Crystal  Symmetry  Case  Theory  Remark  Result  lab value
organosilica glass (SiCOH) with equimolar CH3 and Si (model composition Si22C22O33H66)  -  reaction Si-CH3 + H2 → Si-H + CH4 of one molecule with one Si-CH3 bond, attack on Si bonded to 2 O and 2 C, cleaving one 1.86 Å bond to C that carries 3 H and 1 Si, at 110°, 111° and 112° to that bond, site chosen for low TS energy  PBE0-D3(BJ) on r2SCAN+rVV10 geometries  barely checked against measurements; the glass is a bond-switching model; other bonds change too; probably about 0.2 eV too low, to judge by coupled cluster on molecules  energy of the transition state with respect to the separated reactants (free molecule and glass) 2.81 eV; barrier height from the molecule's lowest-energy configuration adjacent to the bond 2.90 eV  -
D022 VAl3  -  -  RPBE//rev-vdW-DF2  -  formation enthalpy -0.28 eV atom⁻¹  formation enthalpy -111 kJ/mol (at 298 K, by calorimetry)
free pair of neutral boron and molybdenum atoms  -  unrestricted formalism, lowest electronic state obtained  scalar-relativistic MP2  unlike r2SCAN's  excess of α over β electrons at an interatomic distance of 0.9 Å 1; excess of α over β electrons at an interatomic distance of 1.2 Å 1; excess of α over β electrons at an interatomic distance of 1.6 Å 1  -
the gas-phase ion-pair formation e⁻ + GaCl2(dmae) → GaCl2⁻ + dmae⁺ (rearranged) + e⁻  -  dmae: 2-dimethylaminoethoxo  B2GP-PLYP-D3(BJ)//ωB97X-D3(BJ)  not checked against measurements  thermochemical reaction threshold ΔE(0 K) 6.71 eV  -
alpha-Ti  P63/mmc  Ga on Ti's site next to a vacancy of Ti, in the lowest form on its migration path  RPBE  a rival form or path lies close; the same calculation in PBEsol missed its lab check  relaxation volume -9.7 Å^3  -
hydroxyl-terminated α-Al2O3(0001) at a bridging OH coverage of 15.3 nm⁻²  -  C atom (in CH3Al; bonded to 3 H and Al) of the adsorbed product of the step O-H* + O-AlMe2* → (O)2AlMe* + CH4 (earlier: AlMe3 monomer binds at O-H and loses Me as CH4), adsorbed at a surface density of 0.73 × 10¹⁴ per cm²  r2SCAN on r2SCAN+rVV10 geometries  the product may have lower forms  ground-state QTAIM charge of C -0.64 e; Bader charge on C in the core-hole state, including the charge of the hole -1.35 e; Bader electrons gained by the adsorbate upon core-hole creation (overestimates the charge transfer) 0.12  -
a-InGaZnO4 (cooling rate 270 K/ps)  -  O atom (bonded to 2 In, 1 Ga and 1 Zn at 1.85 to 2.47 Å), defect-free, melt-quenched sample 3  LAK on r2SCAN geometries  such values missed their lab check; a learned potential made the glass; the sign means little, as η is near 1  ¹⁷O quadrupolar coupling constant C_Q -3.32 MHz  -
α-cristobalite SiO2(101) with 4.9 single silanols per nm²  -  reaction Hf-O-H* + InMe3 → Hf-O-InMe2* + CH4 (next cycle's ligand exchange; following O-H* + HfCl4 → O-HfCl3* + HCl and then O-HfCl3* + H2O → O-HfCl2(OH)* + HCl and then O-HfCl2(OH)* + H2O → O-HfCl(OH)2* + HCl and then O-HfCl(OH)2* + H2O → O-Hf(OH)3* + HCl; the grafted Hf is bonded to one O and one OH of the surface), 1.63 nm² cell  r2SCAN+rVV10  -  ΔZPE‡ (transition state minus adsorbed state) -0.09 eV; zero-point energy correction to the transition-state energy relative to the separated reactants -0.02 eV; ZPE correction to the adsorption energy of the unreacted adsorbed state 0.07 eV; ZPE(separated products) − ZPE(separated reactants) 0.09 eV  -
a Ga dangling bond (backed by two As and one O) near the interface of Al2O3 on cation-terminated In0.5Ga0.5As(001)  -  0.5 Å into the In0.5Ga0.5As from interface 2, the lower cation-terminated (001) face of In0.5Ga0.5As against Al2O3, total charge +1, reaction: Ga-H + H in a bond of the channel → bare Ga + H2  DFT-r2SCAN  one path at one site in one model; the bonds that change differ from those named; not checked against measurements  forward barrier height 0.85 eV; barrier height for the reverse reaction 1.03 eV; energy of reaction (final minus initial state) -0.18 eV  -
the gas-phase dissociative ionization e⁻ + Hf(O)H → HfH + O⁺ + 2 e⁻  -  -  CCSD(T)//ωB97X-D3(BJ)  not checked against measurements  thermochemical reaction threshold ΔE(0 K) 21.23 eV  -
W(110) with a terrace Br coverage of 3.5 nm⁻²  -  etch step *WBr3 + *Br → WBr4(g) (the W is an adatom, and takes Br from the terrace), 1.13 nm² supercell  r2SCAN+rVV10  not checked against measurements; the open-shell product is less sure  E_des (from the most stable adsorbed form found) 5.88 eV  -
elementary step Ti(C6H6)2* + * → Ti(C6H6)* + C6H6* on Si-terminated TiSi2(111) in the C54 phase  -  -  harmonic transition-state theory on RPBE//rev-vdW-DF2  the saddle is mainly another motion than the bond's breaking; the reactant is unbound in this method, so this means little  log10 of the rate constant of the forward reaction in s⁻¹ at 200 °C 6.7; log10 of the rate constant of the forward reaction in s⁻¹ at 300 °C 7.9; log10 of the rate constant of the forward reaction in s⁻¹ at 400 °C 8.7  -
N vacancy near the interface of Si3N4 deposited on the polar faces of Al0.25Ga0.75N  -  a-Si3N4/Al0.25Ga0.75N(000-1) N-face, interface 2, 2.3 Å into the a-Si3N4, site bonded to 3 Si  DFT-HSE06  one site in one model; shallow levels aren't counted; includes a wider rearrangement of the stack; the defect moves or rebonds away from this site  equilibrium trap charge state with the Fermi level at Ev of Al0.25Ga0.75N 3 e; equilibrium charge state with EF at the conduction band edge of Al0.25Ga0.75N -1 e  -
the reaction SiCH3* + H* → CH4* + Si* on Si-terminated ZrSi2(021) (axes c < a < b)  -  -  harmonic transition-state theory on optB88-vdW//rev-vdW-DF2  the same calculation in rev-vdW-DF2 missed its lab check on barriers  200 °C forward rate constant per site at unit coverages, log10(k/s⁻¹) -12.4; 300 °C forward rate constant per site at unit coverages, log10(k/s⁻¹) -7.9; 400 °C forward rate constant per site at unit coverages, log10(k/s⁻¹) -4.7; log10 of the site-normalized backward rate constant in s⁻¹ at unit coverages, 300 °C -5.8  -
wurtzite Al0.67Sc0.33N with 4.17% La on the cation sublattice  -  σ = 0, Al30Sc16La2N48 SQS (one configuration), homogeneous P reversal, wurtzite → h-BN-like → inverted wurtzite  DFT-PBEsol  not checked against measurements  polarization switching barrier 93.8 meV per formula unit; energy difference between the reversed and initial states at fixed dopant positions 6.5 meV per formula unit; half the switched polarization along c 105.4 μC/cm²  -
gaseous Co(OH)2⁺  -  quintet, cation of: dihydroxocobalt  ωB97X-D3(BJ)  -  zero-point vibrational energy 0.659 eV; harmonic wavenumber of the lowest-frequency vibration 102 cm⁻¹; highest harmonic frequency 3862 cm⁻¹  -
single C_Rh defect on a site 4.5 Å under the stepped (211) surface of Rh  -  structural relaxation displaces carbon from the site  rev-vdW-DF2  -  C height above the topmost atoms of the clean surface -2.89 angstrom; C offset from the lattice site 2.02 angstrom; d_min(C–Rh) 1.97 angstrom; Bader effective charge of C -0.44 e; largest host-lattice atomic displacement u_max 0.20 angstrom  -
MgO  -  S-on-O substitution, total magnetic moment 1 μB for q = +1 and 0 μB for q = 0  DD-r2SCAN  -  ε(+/0) − Ev 1.49 eV; donor ionization energy (+/0) 7.13 eV  -
2-atom iridium cluster on the (111) surface of platinum  -  minimum-energy surface-parallel geometry  r2SCAN+rVV10  the program warned about an electronic state  minimum Ir-Ir interatomic distance in the cluster 2.37 angstrom; shortest distance to a surface Pt atom 2.49 angstrom; sum of the Bader charges of the cluster atoms 0.18 e; net Hirshfeld spin moment of the cluster 2.0 Bohr magnetons; E_adh (vs. isolated cluster at its as-adsorbed geometry, positive if bound) 7.27 eV  -
TiN(111), with a full layer of O in the places of the next N, and H on one O in three  -  reaction O-H* + HfCl4 → O-HfCl3* + HCl, 0.93 nm² cell, gas at 10 Pa  transition-state theory on r2SCAN+rVV10  this method missed its lab check on sticking probabilities; a higher saddle may lie on the way; includes a surface proton's move; other bonds change too  log10 of the site-normalised net rate (s⁻¹) at 150 °C, parallel reactions not considered 4.2; log10 of the site-normalised net rate (s⁻¹) at 250 °C, parallel reactions not considered 4.1; log10 of the site-normalised net rate (s⁻¹) at 350 °C, parallel reactions not considered 4.1; log10 of the site-normalised net rate (s⁻¹) at 450 °C, parallel reactions not considered 4.0  -
wurtzite GaN with 4.17% B on the cation sublattice  -  (0001)-oriented film at -2% biaxial strain, single Ga46B2N48 special quasirandom structure  DFT-PBEsol  not checked against measurements  a 3.093 angstrom; c-axis lattice constant 5.195 angstrom  -
clean 2×1 Ge(001) with all top-layer sites occupied by silicon  -  reaction GeH4(g) → GeH3* + H* (dissociative adsorption) at the two atoms of one dimer (bare Si and bare Si), 2.56 nm² supercell  r2SCAN+rVV10  -  Ge–Si distance for the bond formed in the reaction, in the product 2.37 angstrom; H–Si distance for the bond formed in the reaction, in the product 1.49 angstrom  -
β-Si3N4(0001) with 6.0 NH2 and 6.0 NH per nm²  -  band of the rock of CH3 bonded to Si (mixed with the antisymmetric Si-C stretch of CH3 bonded to Si; the 2nd highest in wavenumber of 3 such; 2 modes per cell) at the reacting site after the step N-H* + SiMe3Cl → N-SiMe3* + HCl, 1.5 nm² cell  r2SCAN+rVV10  the product may have lower forms  participation of the named motion in the band 62 %  -
gas-phase reaction HN(CH3)2 + Si(NH2)(OSiH3)3 → NH3 + Si(OSiH3)3(N(CH3)2)  -  second reactant: a molecular model of an amino group on oxide; surface modeled: silicon oxynitride  PBE0-D3(BJ)//ωB97X-D3(BJ)  not checked against measurements  reaction enthalpy ΔHr (298 K) -4.4 kJ mol⁻¹  -
pyridine adsorbed on fluorinated monoclinic HfO2(-111), with 18.3 F per nm²  -  intact molecule, surface coverage 0.76 nm^-2  HSE06-D3//r2SCAN+rVV10  not checked against measurements; the surface is metastable, as it has a lower form; a bond of the surface opens  adsorption energy E_ads (negative = exothermic) -1.49 eV  -
aqueous cleavage of the Ti-N bond of Ti(OOH)(OH)2-NHTi(OH)3 (a cluster model of titanium nitride in peroxide) by F⁻  -  microsolvated by 3 extra waters, 1 mol/L etchant, metal binds the entering ligand first  r2SCAN-D4/SMD//B3LYP-D4  this method missed its lab check; the change with temperature is unreliable; the metal has fewer neighbors than in many solids, so may react far more easily than its film; the metal may hold too few waters; ωB97M-V's barriers on metals are below measured ones; forms with a further bridge, which can be much lower, were left out  log10(k_Eyring/s⁻¹) per bond at 80 °C with 1 mol/L etchant 6.6  -
O-atom loss on electron ionization of gaseous HONO (products: N(OH)⁺ + O + 2 e⁻)  -  parent molecule: nitrous acid  B2GP-PLYP-D3(BJ)//ωB97X-D3(BJ)  this method's mean absolute error is over its lab check's limit  thermochemical reaction threshold ΔE(0 K) 15.12 eV  -
thermal ALD of RhAl on the Al/Rh-terminated (110) surface of RhAl (first half-cycle Rh(CH2CHCH2)3, second half-cycle AlH3(N(CH3)3))  -  doses: 10 Pa for 2 s then 100 Pa for 10 s, with 5 s purges  a mean-field microkinetic model on r2SCAN+rVV10//rev-vdW-DF2 (worse than guessing on published processes)  this model missed its lab check; the model has no sink for the precursor's carbon, so any that stays limits growth; the cycles deposit an excess of the co-reactant's metal, with solid C favoured; the co-reactant alone keeps depositing its own metal  net Al GPC at 200 °C 53 atoms/nm²; net Rh GPC at 200 °C 0.015 atoms/nm²  -
free-standing ZrO2 slab (parent phase: polar orthorhombic Pca21, orientation: (011), cation layers: 12)  -  polar axis: c, cell area: 38 Å², adsorbed H2O: 3 per face, H⁺ moved from positive to negative face: 1  r2SCAN on r2SCAN+rVV10 geometries  not checked against measurements; rough, as the bare film leaves this phase  E_ads(H2O) per cell vs. the bare slab (negative = favourable) -7.112 eV  -
the reaction CH3NCH2* → CH3NCH* + H* on Si-terminated HfSi(210) (axes b < c < a)  -  -  RPBE//rev-vdW-DF2  not checked against measurements  reaction energy relative to isolated adsorbed species, without coadsorbate interactions 0.17 eV  -
normal Si–Si bond in the vicinity of the Si(001)-SiO2 interface (model no. 2)  -  1.9 Å into the Si from interface 1, total charge 0, reaction: Si-Si + H2O → Si-OH + H-Si  DFT-r2SCAN  one path at one site in one model; not checked against measurements  EIS relative to neutral site + H2O(g) -0.17 eV; ETS relative to neutral site + H2O(g) 1.58 eV; formation energy of the final state from the neutral site and gas-phase H2O -0.62 eV  -
CrB-type YSi  Cmcm  averaged over orientations, single crystal with fully diffuse surfaces  r2SCAN + a Boltzmann size-effect model  not checked against measurements; its bulk resistivity comes from a calculation that missed its lab check  film resistivity ρ at t = 5 nm, T = 295 K 78.6 micro-ohm cm; film resistivity ρ at t = 10 nm, T = 295 K 60.0 micro-ohm cm; film resistivity ρ at t = 20 nm, T = 295 K 50.3 micro-ohm cm; film resistivity ρ at t = 50 nm, T = 295 K 44.7 micro-ohm cm  -